First-principles data

We ran DFT-PBEsol on ordered TiPtGe0.6Si0.4 (R3m) and found that its mean atomic volume is 17.0 Å³ per atom.

We ran rev-vdW-DF2 on tetragonal CrB (I41/amd) and found that its mean atomic volume is 8.2 Å³ per atom. When CrB (Cmcm) is measured, the volume is 8.55 Å³/atom (diffraction).

When TaRuSr2O6 (P4/mmm) (+2.25% uniaxial strain parallel to [110]) is calculated with DFT-PBEsol, the mean atomic volume is 12.6 Å³ per atom.

When Ni5Pd2IrSi8 (Pm) (+1.5% uniaxial strain parallel to [100]) is calculated with PET-OMAD-S (machine-learned potential), the mean atomic volume is 12.9 Å³ per atom.

We ran SevenNet-0 (machine-learned potential) on As3N5 (Imm2) (+2.4% biaxial strain in the (100) plane) and found that its mean atomic volume is 12.6 Å³ per atom.

When InGa4AsSb4 (R3m) (+0.5% biaxial strain in the (11-20) plane) is calculated with PET-MAD-S 1.6 (machine-learned potential), the mean atomic volume is 29.1 Å³ per atom.

We ran DFT-PBE on Ga2Pb (Fd-3m) and found that its mean atomic volume is 23.4 Å³ per atom.

When ordered Mg0.25Zn0.75O (Cm) (biaxially strained by -3% in the (100) plane) is calculated with DFT-PBE, the mean atomic volume is 11.9 Å³ per atom.

When AlNi3 (Fm-3m) (under 12 GPa pressure) is calculated with EAM (force field), the mean atomic volume is 11.3 Å³ per atom.

We ran DFT (r2SCAN) on Al2Th3 (P4/mbm) (biaxially strained by +3% in the (001) plane) and found that its mean atomic volume is 28.4 Å³ per atom.

We ran DFT (LDA) on wurtzite HgTe (biaxially strained by -1.5% in the (11-20) plane) and found that its mean atomic volume is 33.2 Å³ per atom. Measurements on unstrained HgTe (F-43m) find a volume of 33.70 Å³/atom (diffraction).

When Fe (Im-3m) (+0.8% biaxial strain in the (001) plane) is calculated with DFT (LDA), the mean atomic volume is 10.5 Å³ per atom. In experiments on unstrained Fe (Im-3m), the volume is 11.77 Å³/atom (300 K, diffraction).

We ran DFT (LDA) on B2 AlFe and found that its mean atomic volume is 11.1 Å³ per atom. In experiments on it, the volume is 12.32 Å³/atom (diffraction).

We ran SevenNet-0 (machine-learned potential) on NiCoRu (Cm) (biaxially strained by -1.2% in the (100) plane) and found that its mean atomic volume is 11.9 Å³ per atom.

We ran MS2 on HfZr2SiO8 (C2/m) (-2% uniaxial strain along [100]) and found that its mean atomic volume is 11.3 Å³ per atom.

We ran DFT (LDA) on SnTe2 (Fd-3m) (biaxially strained by -3% in the (001) plane) and found that its mean atomic volume is 29.1 Å³ per atom.